Calculated properties

cubic Ba3PbF8 (barium lead fluoride) in #221 by DFT (PBE) (remark: without LO-TO splitting) => highest-frequency Γ mode without LO–TO splitting 311 cm⁻¹
cubic Cd3ZnSe4 (cadmium zinc selenide) in #215, using the Cd3ZnS4 cell parameters by DFT (PBE) (remark: without LO-TO splitting) => highest-frequency Γ mode without LO–TO splitting 240 cm⁻¹
trigonal Zn2SeTe in #156 by MACE-MPA-0 (machine-learned potential) (remark: without LO-TO splitting) => highest-frequency Γ mode without LO–TO splitting 190 cm⁻¹
tetragonal TaWO4 (tantalum tungsten oxide) in #119 by DFT (PBEsol) (remark: without LO-TO splitting) => highest-frequency Γ mode without LO–TO splitting 625 cm⁻¹
rutile TiO2 by MACE-MPA-0 (machine-learned potential) (remark: without LO-TO splitting) => highest-frequency Γ mode without LO–TO splitting 761 cm⁻¹; vs experimental value: highest zone-centre phonon = 826 cm⁻¹ (rutile, Raman)
rorisite (CaFCl) in #129 by DFT (PBEsol) (remark: without LO-TO splitting) => highest-frequency Γ mode without LO–TO splitting 338 cm⁻¹
tetragonal SrTiO3 (strontium titanium oxide) in #99 by DFT (PBEsol) (remark: without LO-TO splitting) => highest-frequency Γ mode without LO–TO splitting 547 cm⁻¹; vs experimental value: SrTiO3 (cubic perovskite, Pm-3m): highest zone-centre phonon = 546.1 cm⁻¹ (single crystal, 300 K, FTIR reflectivity)
trigonal InScN2 (indium scandium nitride) in #156 by DFT (PBEsol) (remark: without LO-TO splitting) => highest-frequency Γ mode without LO–TO splitting 560 cm⁻¹
hexagonal TiS2 (titanium sulfide) in #194, uniaxial strain ∥ [0001]: -1% by DFT-LDA (remark: without LO-TO splitting) => highest-frequency Γ mode without LO–TO splitting 403 cm⁻¹
trigonal Si3C2Ge in #156 by PET-OMAD-S (machine-learned potential) (remark: without LO-TO splitting) => highest-frequency Γ mode without LO–TO splitting 858 cm⁻¹
alpha-Sn in Fd-3m by DFT-LDA (remark: without LO-TO splitting) => highest-frequency Γ mode without LO–TO splitting 196 cm⁻¹; vs experimental value: Sn (alpha (diamond cubic), Fd-3m): highest zone-centre phonon = 196.7 cm⁻¹ (film, 300 K, Raman mapping)
orthorhombic HfSnO4 (hafnium tin oxide) in #65, biaxial ε∥ = +2%, (001) plane by DFT-LDA (remark: without LO-TO splitting) => highest-frequency Γ mode without LO–TO splitting 740 cm⁻¹